Computed values

* Ba1 O1 (I4_1md, tetragonal): HSE06 hybrid DFT computed direct band gap 3.85 eV [measured: Ba1 O1 (NaCl type, Fm-3m): smallest direct gap 3.98 eV (single crystal, 2 K, direct gap at X point)]
* Ca3 Co6 La2 (R-3m, rhombohedral): r2SCAN+rVV10 magnetization M 0.00 μB per atom
* warwickite-type MgScBO4: HSE06 hybrid DFT computed bandgap 6.60 eV
* Li2Cr2O7 (P-1): r2SCAN+rVV10 shear modulus 17 GPa, Young's modulus 43 GPa
* Al1 Ga1 O5 Ti1 (Pnma, orthorhombic): r2SCAN meta-GGA volume per atom 11.6 A^3/atom
* In16 Pb1 S16 Se7 (Cm, monoclinic), (110) surface: r2SCAN meta-GGA surface formation energy 0.34 J m-2
* Co1 Zn1 (Pmma, orthorhombic): DFT (PBEsol) shear modulus 63 GPa, Young's modulus 167 GPa
* CaCdFeAlO5 (P212121): r2SCAN meta-GGA mass density 4.91 g/cc, E_compound − E_competing phases 35 meV per atom, cohesive energy 5.22 eV atom⁻¹
* Ca1 O6 Ru2 (P-31m, trigonal): HSE06 hybrid DFT computed bandgap 2.35 eV
* Al1 Ti3 (I4/mmm, tetragonal): r2SCAN meta-GGA compression modulus 110 GPa [measured: Al1 Ti3 (P63/mmc): bulk modulus 113 GPa]
* Cs2 Lu1 S8 Si2 Y1 (P2_1, monoclinic): PBEsol, at the ground state's structure estimated depth of the Ce³⁺ 5d level below the conduction band edge 0.66 eV
* Cu2 Mg1 Si2 (I4/mmm, tetragonal), (116) surface: r2SCAN meta-GGA surface formation energy 1.19 J m-2
* F1 Pb26 Rb1 Se26 (Fm-3m, cubic): r2SCAN meta-GGA ΔHf -0.74 eV atom⁻¹
* kappa-phase Hf9Re4B: r2SCAN meta-GGA compression modulus 175 GPa
* Fe3Al (P4/mmm), (102) surface: r2SCAN meta-GGA vacuum work function 4.74 eV
* Pb1 Te3 Y4 (I4/mmm, tetragonal): r2SCAN+rVV10 mass density 6.67 g/cc, E_compound − E_competing phases 1 meV per atom, cohesive energy 4.92 eV atom⁻¹, total DOS at the Fermi energy 0.39 per eV per atom
* LaZrO3 (Pnma): r2SCAN meta-GGA magnetization M 0.00 μB per atom
* antifluorite K2S, P replacing S: the study of a defect (r2SCAN+rVV10, against HSE06's band edges) dopant formation energy at mid-gap 0.94 eV
* Cd30 Ra1 S31 (R-3, rhombohedral): r2SCAN meta-GGA ΔHf -0.76 eV atom⁻¹
* Li2O (Fm-3m): HSEsol volume per atom 7.8 A^3/atom [measured: volume 8.18 Å³/atom (diffraction)]
* N15 V14 (P-6m2, hexagonal): DFT (PBEsol) volume per atom 8.3 A^3/atom
* Cu2 O7 W2 (P-1, triclinic): r2SCAN meta-GGA mass density 6.79 g/cc, E_compound − E_competing phases 91 meV per atom, cohesive energy 5.70 eV atom⁻¹
* Ga1 Mg2 Na1 Te4 (I-4, tetragonal): r2SCAN+rVV10 compression modulus 35 GPa
* Hg1 O2 Pd1 (C2/m, monoclinic): HSE06 hybrid DFT computed direct band gap 2.45 eV